Calculated properties

crystal & space group & system & functional & remark & result & lab value \\
\hline
α-PbO2-type germanium dioxide & Pbcn & ε_biax = -1% in the (010) plane & r2SCANh & - & calculated Eg 3.98 eV & unstrained GeO2 (rutile, P42/mnm): band gap 4.68 eV (10 K, optical absorption) \\
Sr4AsBr5 & C2/m & - & DD-r2SCANH & - & calculated Eg 3.65 eV & - \\
Al4BGaP6 & Cm & [010] axis strained by +3%, remaining dimensions unchanged & hybrid DFT (HSE06) & - & calculated Eg 1.81 eV & - \\
S8Sn2TaW & P3m1 & - & r2SCAN+D3(BJ) & - & average volume per atom 20.5 Å3/atom & - \\
Co4Ni & Immm & ε_biax = -1.6% in the (100) plane & DFT (r2SCAN) & - & average volume per atom 10.5 Å3/atom & - \\
CInY2 & P63/mmc & - & SevenNet-l3i5 (machine-learned potential) & - & formation energy per atom -0.51 eV per atom & - \\
AgCuS & Cmcm & -3% biaxial strain in the (001) plane, other dimensions held & DFT (r2SCAN) & - & calculated Eg 0.29 eV & unstrained AgCuS (room-temperature orthorhombic (beta), Cmc21): band gap 1.25 eV (powder, 300 K, diffuse reflectance) \\
Cu4MoTi3 & R-3m & - & MACE-MPA-0 (machine-learned potential) & - & C11 220.5 GPa; C12 126.9 GPa; C13 74.47 GPa; C33 259.3 GPa; C44 18.36 GPa & - \\
Mg3CdPbSeTe4 & Cm & - & MACE-MPA-0 (machine-learned potential) & - & bulk modulus B0 30 GPa & - \\
BBaS4Y & C2/m & - & PET-MAD-S 1.6+D3(BJ) (machine-learned potential) & - & average volume per atom 22.8 Å3/atom & - \\
In5Ga3As5Sb3 & R3m & - & DFT (r2SCAN) & - & unit-cell edge length a 4.327 angstrom; c lattice constant 85.34 angstrom; D_calc 5.485 g/cc; mean NN distance 2.611 angstrom; shortest bond length from As to its first coordination sphere 2.461 angstrom; maximum first-shell bond length around arsenic 2.659 angstrom & - \\
Sn4Cd2S3Te3 & P3m1 & - & PET-OMat-S (machine-learned potential) & without LO-TO splitting & highest optical phonon frequency at Γ 204 cm⁻¹ & - \\